Calculated properties

[vdW-DF3-opt1] Ag1 B1 Pt1 in P-6m2, superlattice, 2/2 stacking: atomic volume = 13 Å^3/atom
[GGA-PBEsol] K6OS2 in P-3m1: electron band mass = 0.33 m₀
[PET-OMat-S (machine-learned potential)] Hf1 Pd3 in Pm-3m: enthalpy of formation = -0.9 eV/atom; vs observed: Hf1 Pd3 (P63/mmc): formation enthalpy -354 kJ/mol
[r²SCAN] In1 Pd3 in Pm-3m: atomic volume = 16 Å^3/atom
[SOGGA] rock-salt InAs in Fm-3m: Poisson's ratio (Voigt–Reuss–Hill average) = 0.332, isotropic aggregate VP = 4.028 km s⁻¹, vt (polycrystal) = 2.021 km s⁻¹, elastic-constant Debye temperature TD = 240.0 K; vs observed: InAs (F-43m): Poisson's ratio 0.28 (polycrystal), longitudinal speed of sound 4.28 km/s, transverse speed of sound 2.35 km/s; InAs (cubic, F-43m): Debye temperature 248 K (300 K)
[r²SCAN] C3 Nb1 Ti1 W2 in P2/m, superlattice, 2/2 stacking: calculated Eg = 0.0 eV
[DFT-LDA] Ir2 Mg2 Ti1 V1 Zn2 in P-4m2, superlattice, 1/1 stacking: bulk modulus B = 168 GPa
[GGA-PBEsol] Cr1 Li1 Na1 Se4 Ti1 in P2/m, superlattice, 1/1 stacking: D(E) averaged from about 0.4 eV below to about 0.4 eV above EF = 0.440 states/eV per atom, spin polarisation near the Fermi level = 61.13 %, maximum atom-resolved spin moment = 2.848 μ_B
[EAM (force field)] Ag1 Au1 Cu4 in Amm2, superlattice, 1/1 stacking: elastic-constant Debye temperature TD = 188.7 K
[GGA-PBEsol] nickel monocarbide (NiC) in Cmcm: calculated Eg = 0.0 eV
[DFT-LDA] Al2 As1 Sb1 in P-6m2, superlattice, 1/1 stacking: D(E) averaged from about 0.4 eV below to about 0.4 eV above EF = 0.361 states/eV per atom
[r²SCAN] Ag5 Au5 Pt2 in Pmma, superlattice, 2/2 stacking: density = 15.58 g/cm³, mean nearest-neighbour (NN) spacing = 2.851 Å, lattice parameter along the a axis = 4.039 Å, b lattice parameter = 12.27 Å, c = 8.230 Å, mean Ag–neighbor distance (12 nearest neighbors) = 2.886 Å